Computed values

We ran DFT (r2SCAN) on Cu3Au-type NbIr3 and found that its volume per atom is 14.8 Å³/atom. In experiments on it, the volume is 14.72 Å³/atom (diffraction).
When magnesium silicon nitride (MgSiN2) (R-3m) is calculated with HSE06@PBE, the calculated band gap is 5.72 eV. In experiments on MgSiN2 (Pna21), the band gap is 5.6 eV (X-ray emission and absorption).
We ran DFT (PBE) on silver gallium ditelluride (AgGaTe2) (I-42d) and found that its volume per atom is 31.6 Å³/atom. Experimentally, it has a volume of 29.51 Å³/atom (diffraction).
When silver subfluoride (Ag2F) (P-3m1) is calculated with DFT (PBEsol), the lattice parameter along the a axis is 2.946 Å, the unit-cell edge length c is 5.738 Å, the theoretical density is 9.035 g/cm3 and the average nearest-neighbor distance is 2.454 Å. As measured, Ag2F (P-3m1) has a = 2.99, c = 5.71 Å (CdI2 type (C6)) and a density of 8.6 g/cm³ (hexagonal).